At the DD-r2SCANH level, Sn2Ge2S2TeSe (space group Pm, No. 6) shows a computed Eg (direct) of 1.499 eV. According to PBEsol, MgAg2Sr2O2Se2 (space group I4/mmm, No. 139) (remark: doubtful) has a mean clamped-ion dielectric constant of 6.965 and an isotropically averaged refractive index n(λ → ∞) of 2.639. At the MVS level, Ba3STe2 (space group I4/mmm, No. 139) shows a computed band gap of 2.27 eV. According to LDA, Ti2Pt2GeSn (space group R3m, No. 160) (remark: doubtful: it includes the strain energy of another functional's geometry) has a formation energy from the elements of -0.87 eV/atom. According to r²SCAN, Cu2SiS2Te (space group Imm2, No. 44) (at 16 GPa) has a unit cell dimension a of 3.714 Å, a b-axis length of 10.69 Å, a c-axis lattice parameter of 5.239 Å, a ρ of 5.538 g/cc, a ⟨dNN⟩ of 2.167 Å and a shortest S–neighbor distance in the first coordination shell of 2.066 Å. According to r²SCAN, Au3GaAlSb5 (space group R3m) has a formation energy from the elements of 0.02 eV/atom. At the mTASK level, SnInBaH (space group P3m1, No. 156) shows a direction-averaged hole mass mh (harmonic mean) of 0.080 m₀. According to HSE06, Pt3Ti2Mg (space group P4/mmm, No. 123) has a formation energy from the elements of -0.99 eV/atom. According to r²SCAN, YScAg4 (space group C2/m) (+0.5% biaxial strain in the (010) plane) has a density of states within about 0.2 eV of the Fermi energy of 0.383 states/eV per atom, a strain energy Es of 0.319 meV atom⁻¹ and a mean in-plane normal stress in the tension-positive convention of 0.553 GPa. According to HSE06, Al2RhRu2Ti (space group Cmmm, No. 65) (+1.2% [010] uniaxial strain) has a computed band gap of 0.00 eV. According to SevenNet-0 (machine-learned potential), CdMgO2 (space group R3m, No. 160) has a lowest zone-center optical phonon frequency (negative if imaginary) of 90.51 cm^-1. At the rev-vdW-DF2 level, ZnLi2GeTe4 (space group I-42m, No. 121) shows a direction-averaged hole mass mh (harmonic mean) of 0.247 m₀. According to PBEsol, TiSi2C3 (space group P3m1, No. 156) (remark: doubtful) has an effective mass of electrons of 0.83 m₀. At the LDA level, Nb3Se (space group Pm-3n) shows a density of states within about 0.2 eV of the Fermi energy of 0.614 states/eV per atom. According to PBEsol, ZnBaPH (space group P3m1, No. 156) has a direction-averaged hole mass mh (harmonic mean) of 1.250 m₀, a Voigt–Reuss–Hill shear modulus of 40.76 GPa, a VRH Young's modulus of 99.11 GPa, an elastic tensor component C11 of 131.8 GPa and an elastic tensor component C12 of 35.24 GPa. At the PBEsol level, Sn2TiTaC4 (space group P3m1, No. 156) shows a formation energy from the elements of 0.43 eV/atom. At the PBEsol level, RhRuZr2 (space group Fm-3m, No. 225) shows a compression modulus of 189 GPa. When PbO (Pbcm) is measured, the volume is 19.22 Å³/atom (diffraction). At the LDA level, β-lead(II) oxide shows a mean atomic volume of 18.2 Å^3/atom. Experiment gives ZnTe (P63mc) a band gap of 2.3 eV (nanostructure, micro-photoluminescence of single nanowires at room temperature). According to BEEF-vdW, wurtzite zinc telluride (+3.38% [0001]/[1-100] shear strain) has a computed Eg (direct) of 0.977 eV. According to PBEsol, AlPtMoW (space group F-43m, No. 216) has a lowest zone-center optical phonon frequency (negative if imaginary) of 130.9 cm^-1. At the HSE06 level, InAl3N4 (space group Pm) (+1% biaxial strain in the (010) plane) shows a computed band gap of 3.20 eV. According to r2SCAN+D3(BJ), Cu4As (space group I4/m, No. 87) (+1.2% [110] uniaxial strain) has a density of states within about 0.2 eV of the Fermi energy of 0.283 states/eV per atom, a strain energy Es of 0.576 meV atom⁻¹ and a uniaxial normal stress (compression negative) of 1.166 GPa. According to r²SCAN, Ti2PbSnO6 (space group I4mm, No. 107) has a direction-averaged hole mass mh (harmonic mean) of 0.673 m₀, a frequency of the highest optical mode at Γ in the computed cell of 845.8 cm^-1 and a ΔE_mix vs. P4mm PbTiO3 and P4mm SnTiO3 of -3.310 meV atom⁻¹. At the PBEsol+DMFT level, TiSi3C4 (space group Cm, No. 8) shows a maximum dynamically screened moment of a d shell in the paramagnetic state of 0.024 μB and a maximum short-time (τ = 0) d-shell moment of 1.431 μB. According to r²SCAN, VRb2Br4I2 (space group C2/m, No. 12) (remark: without LO-TO splitting) has a maximum zone-center phonon frequency (no LO-TO splitting) of 255 cm^-1. According to r2SCAN+SOC, SnZn2PtBa (space group I4mm, No. 107) has a formation energy from the elements of -0.55 eV/atom. According to PBEsol, FeCrB2 (space group Amm2, No. 38) has a compression modulus of 295 GPa. Measurements on BaSi2 (orthorhombic, Pnma) find a highest zone-centre phonon of 486 cm⁻¹ (film, Raman microscopy). According to PBEsol, orthorhombic barium disilicide (+0.8% (010) biaxial strain) (remark: without LO-TO splitting) has a maximum zone-center phonon frequency (no LO-TO splitting) of 485 cm^-1. At the DD-r2SCANH level, LaSbS2F2 (space group Pmn2_1, No. 31) (+2.25% biaxial strain in (001), no Poisson relaxation) shows a computed Eg (direct) of 2.903 eV. According to r²SCAN, Ti4C5 (space group I4/m, No. 87) (remark: without LO-TO splitting) has a maximum zone-center phonon frequency (no LO-TO splitting) of 615 cm^-1. At the vdW-DF2 level, Ag2PbSe2 (space group P-3m1, No. 164) shows a formation energy from the elements of -0.29 eV/atom. According to r2SCAN+SOC, tantalum nitride (space group P-62m, No. 189) has a density of states within about 0.2 eV of the Fermi energy of 0.088 states/eV per atom.